Simulation summary

formula & space group & system & experimental value & functional & calculated E_g [eV] \\
\hline
Cr6InP & Pm-3 & - & - & r2SCAN meta-GGA & 0.00 \\
Nb2SSeTe2 & P3m1 & - & - & SCAN+rVV10 & 0.00 \\
MgGaAlS3Se & Cm & - & - & HSE06 hybrid DFT & 3.30 \\
RhCo7 & Fm-3m & +3% biaxial strain in the (001) plane & - & PBEsol+DMFT & 0.00 \\
Rh3Co2 & R-3m & - & - & optPBE-vdW & 0.00 \\
thortveitite-type indium pyrosilicate & - & uniaxially strained by +2% along [001], zero transverse strain & - & HSE06@PBE & 4.53 \\
ordered Hf0.125Ti0.875S & P-6m2 & - & - & SCAN & 0.00 \\
MgFePd6 & P4/mmm & +1% (001) biaxial strain & - & r2SCAN meta-GGA & 0.00 \\
RbK3Ga4H4 & Pm & - & - & M05-2X & 1.58 \\
Ni6Al5Si & Cmmm & - & - & optB86b-vdW & 0.00 \\
TaAl3 & Fm-3m & - & TaAl3 (I4/mmm): band gap 0 eV (metallic, no gap) & HISS & 0.00 \\
ordered PbSe0.5S1.5 & Pma2 & - & - & r2SCAN meta-GGA & 0.24 \\
W2Mo2CrC5 & Cm & - & - & DFT (PBEsol) & 0.00 \\
InGaAl6P8 & Cm & - & - & HSE06 hybrid DFT & 2.33 \\
Ca4Mg4Si3Ge & I4mm & - & - & DFT (PBEsol) & 0.00 \\
Sc4Au4Te7Se & R3m & - & - & MN15-L & 0.32 \\
ZrSnSe2Te2 & P-3m1 & ε_biax = +3% in the (0001) plane, all other strains zero & - & rev-vdW-DF2 & 0.00 \\
Ga3Al2PSb4 & R3m & under uniaxial strain of -3.6% in the [11-20] direction & - & HSE06 hybrid DFT & 0.00 \\
Mg2Mn2S3Se & Cm & +3% uniaxial strain along [001], other dimensions held & - & M06-2X & 5.15 \\
Nb2MoVS8 & Pmm2 & - & - & HSE06+D3(BJ) & 0.00 \\
Hf2FePtSb2 & I-42d & +1.2% (001) biaxial strain & - & r2SCAN+rVV10 & 1.25 \\
calcium dibromide (CaBr2) & Pnma & - & - & optB86b-vdW & 4.69 \\
Ca3Ni7SiGe & R-3m & 100% unlike-species pairs, R-3m ordering & - & HISS & 0.00 \\
sulvanite Cu3VS4 & P-43m & - & band gap 1.3 eV (infrared absorption edge) & DD-r2SCANH & 2.10 \\